Computed values

Rb2KIrO6 (Fm-3m) | DFT-r2SCAN | calculated direct band gap: 0.66 eV
Rb2Bi2SnS6 (P-3) | DFT-HSE06 | calculated direct band gap: 2.43 eV
Zn4TeS3 (P-43m) | DFT-HSE06 | calculated direct band gap: 2.30 eV
Lu4B2O9 (P21/c, #14) | DFT-HSE06 | calculated direct band gap: 6.10 eV | crystal density: 7.93 g/cc | E_hull (compound itself excluded from the hull): 46 meV per atom
Li2LaVN3 (C2/m, #12) | DFT-HSE06 | calculated direct band gap: 0.82 eV
CsBe2F5 (P31m, #157) | DFT-PBE | calculated direct band gap: 6.72 eV
mixed-valence perovskite CsAuI3 | DFT-HSE06 | calculated direct band gap: 0.80 eV [lab value: band gap = 1.06 eV (powder, optical absorption edge)]
Li2O (P63mc, #186) | DFT-HSE06 | calculated direct band gap: 6.82 eV
NdCrOS (R-3m, #166) | r2SCANh (remark: 4f levels left out) | calculated direct band gap: 1.33 eV
Be5B12 (P1) | r2SCANh | calculated direct band gap: 0.74 eV | crystal density: 2.29 g/cc
quadruple perovskite DyCu3Fe4O12 | r2SCAN+U (remark: 4f levels left out) | calculated direct band gap: 0.97 eV
NaBeAlP2 (P21/m, #11) | DFT-HSE06 | calculated direct band gap: 2.10 eV | crystal density: 2.26 g/cc | E_hull (compound itself excluded from the hull): 8 meV per atom
PdSeS (P21, #4) | DFT-HSE06 | calculated direct band gap: 1.44 eV [lab value: PdSeS (alloy, Pbca): band gap = 0.65 eV]
NaCuMn2S3 (Fmmm, #69) | DFT-PBE | calculated direct band gap: 0.79 eV
Rb2PtS2 (Immm, #71) | r2SCAN+rVV10 | calculated direct band gap: 2.16 eV
CsLiMoO4 (F-43m) | r2SCAN0 | calculated direct band gap: 7.19 eV | crystal density: 3.39 g/cc [lab value: optical gap = 4.2 eV (single crystal, optical absorption edge)]